BaSnN3 in Pm-3m, #221 by DFT-PBE -> electronic DOS in a window of about ±0.4 eV centered on the Fermi energy 1.085 states/eV per atom
Ca2RuO4 in Cmce by optB88-vdW -> electronic DOS in a window of about ±0.4 eV centered on the Fermi energy 0.423 states/eV per atom, spin polarization near the Fermi level -16.51 %, max. atomic spin moment ms 0.979 μB; vs expt.: Ca2RuO4 (Pbca): ordered moment 1.3 μB (for Ru, by neutron diffraction, on a powder)
Zr2Si4CGe5 in P3m1, #156 by DFT-PBEsol -> electronic DOS in a window of about ±0.4 eV centered on the Fermi energy 0.597 states/eV per atom
Co3Ir2Si10 in R-3m, #166, (010) in-plane biaxial strain of -1.6% by DFT-PBEsol -> electronic DOS in a window of about ±0.4 eV centered on the Fermi energy 0.331 states/eV per atom, E_strain 6.087 meV atom⁻¹, mean in-plane stress σ∥ (positive = tensile) -4.573 GPa
Mn3FeNi12 in P4/mmm, #123, (001) in-plane biaxial strain of +4.5%, no out-of-plane cell relaxation by DFT (LDA) -> electronic DOS in a window of about ±0.4 eV centered on the Fermi energy 1.083 states/eV per atom, spin polarization near the Fermi level 0.97 %, max. atomic spin moment ms 3.071 μB, E_strain 58.12 meV atom⁻¹, mean in-plane stress σ∥ (positive = tensile) 17.90 GPa
WAsI in Pm, -1.5% biaxial strain in the (001) plane by rev-vdW-DF2 -> electronic DOS in a window of about ±0.4 eV centered on the Fermi energy 0.518 states/eV per atom, E_strain 5.228 meV atom⁻¹, mean in-plane stress σ∥ (positive = tensile) -2.369 GPa
ordered Ta0.5Nb0.5Co2 in P-6m2, #187 by DFT-PBE -> electronic DOS in a window of about ±0.4 eV centered on the Fermi energy 1.430 states/eV per atom, spin polarization near the Fermi level -6.11 %, max. atomic spin moment ms 0.496 μB
NbWCr2N2 in P4/nmm, #129, P4/nmm ordered phase, 50% dissimilar pairs by WC -> electronic DOS in a window of about ±0.4 eV centered on the Fermi energy 0.449 states/eV per atom
spinel Co2SiO4, (001) in-plane biaxial strain of -3% by DFT (LDA) (remark: doubtful: the average over energy may be far from the value at the Fermi level itself, and can even change the other way) -> electronic DOS in a window of about ±0.4 eV centered on the Fermi energy 0.556 states/eV per atom
Ti3Mo3C4Si2 in P3m1, +1.6% biaxial strain in the (0001) plane by TPSS -> electronic DOS in a window of about ±0.4 eV centered on the Fermi energy 0.486 states/eV per atom
Ag5Pb2O6 in P-31m, #162 by WC -> electronic DOS in a window of about ±0.4 eV centered on the Fermi energy 0.117 states/eV per atom
ZrMoSi4 in P2 by LAK -> electronic DOS in a window of about ±0.4 eV centered on the Fermi energy 0.255 states/eV per atom
NbWTi2O8 in P2/m, #10, (010) in-plane biaxial strain of -1% by DFT-PBE -> electronic DOS in a window of about ±0.4 eV centered on the Fermi energy 0.541 states/eV per atom, E_strain 3.065 meV atom⁻¹, mean in-plane stress σ∥ (positive = tensile) -3.701 GPa
Ca2FeSbO6 in P21/m, #11 by DFT-PBEsol (remark: not the ground state) -> electronic DOS in a window of about ±0.4 eV centered on the Fermi energy 0.165 states/eV per atom, spin polarization near the Fermi level -41.52 %, max. atomic spin moment ms 3.688 μB
Ba2LaCu3O7 in Pmmm by WC (remark: doubtful) -> electronic DOS in a window of about ±0.4 eV centered on the Fermi energy 0.363 states/eV per atom
Sn3SeTe2 in C2/m, on the lattice of Ge3SeTe2 by DFT-PBEsol -> electronic DOS in a window of about ±0.4 eV centered on the Fermi energy 0.175 states/eV per atom
HfZr2Ta5Si4 in Cmm2 by revTPSS -> electronic DOS in a window of about ±0.4 eV centered on the Fermi energy 0.562 states/eV per atom
RhCo in R-3m by DFT-PBE (remark: not the ground state) -> electronic DOS in a window of about ±0.4 eV centered on the Fermi energy 1.415 states/eV per atom, spin polarization near the Fermi level -14.76 %, max. atomic spin moment ms 1.639 μB
Y2Sc5N7 in Immm, #71, under +3% shear between [010] and [001] by DFT-PBEsol -> electronic DOS in a window of about ±0.4 eV centered on the Fermi energy 0.043 states/eV per atom, E_strain 4.973 meV atom⁻¹, shearing stress 4.385 GPa
Ta2NbCN2 in Cm, #8, Cm ordered phase, 67% dissimilar pairs by DFT-PBE -> electronic DOS in a window of about ±0.4 eV centered on the Fermi energy 0.239 states/eV per atom, energy difference ΔE with respect to the Pm ordered configuration 4.428 meV atom⁻¹
VTa2NbO8 in Cmm2, #35, (001) in-plane biaxial strain of +2%, no out-of-plane cell relaxation by DFT-PBEsol -> electronic DOS in a window of about ±0.4 eV centered on the Fermi energy 0.402 states/eV per atom, spin polarization near the Fermi level 29.80 %, max. atomic spin moment ms 2.028 μB, mean in-plane stress σ∥ (positive = tensile) 9.663 GPa
Mn3Co6Ga2Si in P-3m1, #164 by DFT (LDA) -> electronic DOS in a window of about ±0.4 eV centered on the Fermi energy 0.561 states/eV per atom, max. atomic spin moment ms 2.598 μB
IrAgCuAl9 in P4mm, #99 by PBEsol+SOC -> electronic DOS in a window of about ±0.4 eV centered on the Fermi energy 0.344 states/eV per atom
PbNbCSn in P3m1, #156 by DFT (LDA) -> electronic DOS in a window of about ±0.4 eV centered on the Fermi energy 0.534 states/eV per atom